Computed values

At the HSE level, K2Mg3S4 (P2/c) shows a calculated minimum direct energy gap of 4.28 eV.
At the HSE level, ScSBr (Pmmn) shows a calculated minimum direct energy gap of 3.19 eV.
At the HSE level, Cd2SbAs2I (C2/c) shows a calculated minimum direct energy gap of 1.94 eV.
At the PBE0 level, RhBO3 (R-3c) shows a calculated minimum direct energy gap of 4.07 eV, a density of 6.03 g/cc and a decomposition energy (negative if stable) of -61 meV/atom.
At the HSE level, Sn4SiSe6 (Cc) shows a calculated minimum direct energy gap of 1.72 eV.
At the HSE level, Ga2Sb2C4N2H16S7 (C2/c) shows a calculated minimum direct energy gap of 3.65 eV.
According to HSE, In7GaO12 (C2/c) has a calculated minimum direct energy gap of 2.72 eV, a density of 7.01 g/cc and a decomposition energy (negative if stable) of 22 meV/atom.
At the HSE level, Zn2GeSe4 (I-4) shows a calculated minimum direct energy gap of 2.04 eV, a calculated SOC-corrected band gap of 1.90 eV, a density of 5.09 g/cc and a decomposition energy (negative if stable) of 28 meV/atom.
At the r2SCANh level, Cu2InGaS4 (I-42m) shows a calculated minimum direct energy gap of 1.30 eV, a calculated SOC-corrected band gap of 1.28 eV, a density of 4.61 g/cc and a decomposition energy (negative if stable) of 3 meV/atom.
When Ga0.25Al0.75N (alloy, wurtzite, P63mc) is measured, the band gap is 5.25 eV (film, 300 K, deep-UV photoluminescence). When Ga0.25Al0.75N (alloy, P63mc) is measured, the band gap is 5.2 eV (film, doped, 295 K, photoluminescence). According to HSE, ordered Ga0.25Al0.75N (Pm) has a calculated minimum direct energy gap of 4.93 eV and a calculated SOC-corrected band gap of 4.92 eV.
At the HSE level, MgCdGe2As4 (I-4) shows a calculated minimum direct energy gap of 1.04 eV.
At the HSE level, ordered GeTe0.5S0.5 (R-3m) shows a calculated minimum direct energy gap of 0.50 eV.